We ran MACE-MPA-0 (machine-learned potential) on a Se_S⁰ center (next to 3 Mg and 1 Zn) in MgZn2S2Se (P3m1) (24-atom cell, chemical potentials of the pure elements) and found that its defect formation energy is 0.42 eV.
When a B_C center in TaWC (P3m1) (1 out of 9) is calculated with DFT-PBE (remark: doubtful: it includes the strain energy of another functional's geometry), the substitution energy is -0.06 eV.
When an As_S center (site 3 of 3) in ordered W0.4Mo0.6S0.6Se1.4 (Cm) (1 out of 6) is calculated with r2SCAN+D3(BJ), the lattice constant a is 12.75 Å, the lattice constant b is 3.287 Å, the lattice constant c is 14.74 Å, the mean distance from the doped site to its 3 nearest neighbours is 2.530 Å and the change in volume per atom is -0.654 %.
When ordered Mg0.25Cd0.25Zn0.5O (11-20) (P3m1) (film 8.3 angstroms in thickness) is calculated with DFT-PBEsol, the electron affinity is 4.50 eV.
We ran DFT-r2SCAN on a Ga_Cu⁰ center (site 1 of 2) in Cu6GaSn (P-6m2) (24-atom cell, chemical potentials of the pure elements) (remark: doubtful) and found that its defect formation energy is 0.18 eV.
We ran HSE06@PBE on a V_S⁰ center (next to 2 Si and 1 Sn) in ordered Sn0.5Si0.5SSe (Pm) (24-atom supercell) and found that its calculated widest gap near the Fermi level is 0.924 eV and its calculated gap between filled and empty levels is 0.924 eV.
We ran DFT-PBEsol on an Au_Cd center in wurtzite CdS (1 out of 18) and found that its substitution energy is 2.39 eV.
Experimentally, bulk TiO2 (anatase, I41/amd) has a band gap of 3.28 eV (commercial powder, 9 m2/g). When TiO2 (010) (Pnma) (film 5.5 angstroms in thickness) is calculated with DFT-HSE06, the calculated band gap is 5.20 eV.
When a 2D sheet of TiOBr (Pmmn) (1L) is calculated with DFT-r2SCAN (remark: doubtful: it includes the strain energy of another functional's geometry), the energy of formation is -2.40 eV/atom.
When the (110) surface of chalcopyrite AgInSe2 (I-42d) (8.6 Å film) is calculated with HSEsol, the ionization energy is 6.34 eV.
When Li2PdO2 (010) (Immm) (film 3.8 angstroms in thickness) is calculated with DFT-PBEsol, the mean distance to the nearest neighbour is 1.925 Å, the distance between the film's outermost nuclei is 1.862 Å and the shortest distance between two atoms is 1.900 Å.
We ran DFT-PBEsol on orthorhombic LaGaO3 (100) (film 8.3 angstroms in thickness) and found that its mean distance to the nearest neighbour is 2.024 Å, its distance between the film's outermost nuclei is 7.429 Å and its shortest distance between two atoms is 1.883 Å.
When SrInSn (P6_3/mmc) is calculated with SCAN, the calculated gap between filled and empty levels is 0.000 eV.
We ran RPBE on NaAgO (110) (F-43m) (film 3.9 angstroms in thickness) and found that its surface energy is 0.37 J/m2.
Measurements on In0.2Al0.8N (alloy, P63mc) find a band gap of 4.44 eV (film, in the basal plane, 300 K, spectroscopic ellipsometry). We ran DFT-PBEsol on ordered In0.2Al0.8N (R-3m) and found that its calculated widest gap near the Fermi level is 2.854 eV and its calculated gap between filled and empty levels is 2.854 eV.
We ran HSE06@PBE on ordered In0.5Al0.5GaO3 (Cm) and found that its calculated widest gap near the Fermi level is 3.657 eV and its calculated gap between filled and empty levels is 3.657 eV.
We ran AM05 on a Ga_Al⁰ center in InGaAlAs3 (P3m1) (24-atom cell, chemical potentials of the pure elements) (remark: doubtful: it includes the strain energy of another functional's geometry) and found that its defect formation energy is 0.18 eV.
When a Cu_Li center in LiCa2Mg (Fm-3m) (1 out of 8) is calculated with DFT-PBE, the lattice constant a is 7.903 Å, the mean distance from the doped site to its 8 nearest neighbours is 3.269 Å and the change in volume per atom is -1.884 %.
We ran DFT-PBEsol on In2Si2O7 (C2/m) and found that its energy of formation is -2.35 eV/atom.
We ran DFT-PBEsol on a (100)-oriented film of CoPd (~8 Å thick ({110} of the parent cubic lattice), outermost Pd replaced by Ir) and found that its work function is 4.76 eV.
When TaP (I41md) is calculated with DFT-PBEsol, the volume is 15.5 Å³/atom.
We ran DFT-PBE on HfPtSi2 (100) (Pmn2_1) (film 4.1 angstroms in thickness) and found that its surface energy is 1.17 J/m2.
We ran DFT-PBEsol on Zn2Al3 (001) (C2/m) (film 6.0 angstroms in thickness) and found that its surface energy is 1.07 J/m2.
When a sheet of HfZrSe4 (C2/m) (2 layers) is calculated with HSE06@PBE, the calculated smallest direct gap is 1.323 eV.